half-Heusler LuPtBi: theory against experiment

### Debye temperature
| source | value | notes |
|---|---|---|
| r²SCAN | 214 K | calculated |
| optB86b-vdW | 205 K | calculated |
| r²SCAN+D3 | 220 K | calculated |
| B3LYP | 206 K | calculated |
| MACE-MPA-0 (machine-learned potential) | 179.4 K | calculated |
| RPBE | 198 K | calculated |
| GGA-PBE | 201.5 K | calculated |
| LDA | 217 K | calculated |
| PBE0 | 225 K | calculated |
| r²SCANh | 223 K | calculated |
| SCAN | 230 K | calculated |
| HSE | 223 K | calculated |
| GGA-PBEsol | 211.8 K | calculated |
| revPBE+D3 | 214 K | calculated |
| expt. | 190 K | cubic half-Heusler, calorimetric, specific heat |

### Lattice constant a
| source | value | notes |
|---|---|---|
| B3LYP | 6.724 Å | calculated |
| r²SCAN+D3 | 6.586 Å | calculated |
| PBE0 | 6.619 Å | calculated |
| rev-vdW-DF2 | 6.635 Å | calculated |
| LDA | 6.514 Å | calculated |
| vdW-DF2 | 6.882 Å | calculated |
| revPBE+D3 | 6.566 Å | calculated |
| GGA-PBEsol | 6.579 Å | calculated |
| HSE06+D3 | 6.51 Å | calculated |
| SCAN | 6.567 Å | calculated |
| HSE | 6.621 Å | calculated |
| r²SCAN | 6.628 Å | calculated |
| HSEsol | 6.559 Å | calculated |
| GGA-PBE | 6.676 Å | calculated |
| expt. | 6.586 Å | 295 K, powder X-ray diffraction refinement |
| expt. | 6.58 Å | half-Heusler (MgAgAs type), single crystal, X-ray diffraction |
| expt. | 6.578 Å | single crystal, X-ray diffraction |